Computed values

GaInS2 [P-3m1, trigonal], freestanding sheet, 3 layers | PBE+D3(BJ) | energy of cleavage: 0.3 J/m^2
ClFe2P [P4mm, tetragonal], freestanding sheet, 1 layer | GGA-PBE | DOS within ~0.2 eV of E_F: 0.633 states/eV per atom | spin polarization around the Fermi energy: -6.62 % | largest local magnetic moment (spin contribution): 2.173 μB
Ba2Ag2PBi [P-6m2] | r²SCAN+D3(BJ) (remark: doubtful: it includes the strain energy of another functional's geometry) | ΔH_f: -0.8 eV atom⁻¹
AlBN2 [P3m1], neutral B-on-Al antisite (site 2 of 2), under -2% of biaxial strain in the (0001) plane (on the ordered crystal's own axes), 32-atom cell, from the pure elements | r²SCAN (remark: doubtful: it includes the strain energy of another functional's geometry) | formation energy: 0.2 eV
KMgP [Cmme], Ca substituting for K, under -4.5% of biaxial strain in the (110) plane (on the ordered crystal's own axes), 1 in 8 | GGA-PBE (remark: doubtful: it includes the strain energy of another functional's geometry) | substitution energy: 0.7 eV
Zr2TiN3 [P-3m1], Hf substituting for Ti, 1 in 4 | r²SCAN | DOS within ~0.4 eV of E_F: 0.336 states/eV per atom
CaF2-type nickel disilicide, cobalt incorporated on the nickel sublattice, 25% Co | GGA-PBEsol (remark: doubtful) | DOS within ~0.4 eV of E_F: 0.167 states/eV per atom
Sb2AsS2 [C2/m], (110) surface, 11.0 Å film | revPBE+D3(BJ) (remark: doubtful: it includes the strain energy of another functional's geometry) | surface energy σ: 1.0 J/m^2
O6Sr2TiZr [P4mm, tetragonal] | MACE-MPA-0+D3(BJ) (machine-learned potential) | ΔH_f: -3.4 eV atom⁻¹
BaMn2P2 [I4/mmm] | r²SCAN | DOS within ~0.4 eV of E_F: 0.549 states/eV per atom | spin polarization around the Fermi energy: -25.10 % | largest local magnetic moment (spin contribution): 1.784 μB; vs lab value: BaMn2P2 (ThCr2Si2-type tetragonal, I4/mmm): ordered moment = 4.2 μB (powder, for Mn, neutron diffraction)
Ga2TeS [P-6m2] | PBE+D3(BJ) | ΔH_f: -0.5 eV atom⁻¹
As3Ga5Sb2 [Cm, monoclinic], neutral arsenic monovacancy (site 3 of 3), 30-atom cell | PBE+D3(BJ) (remark: doubtful) | net spin magnetization integrated over the cell: 0.474 μB | largest local magnetic moment (spin contribution): 0.029 μB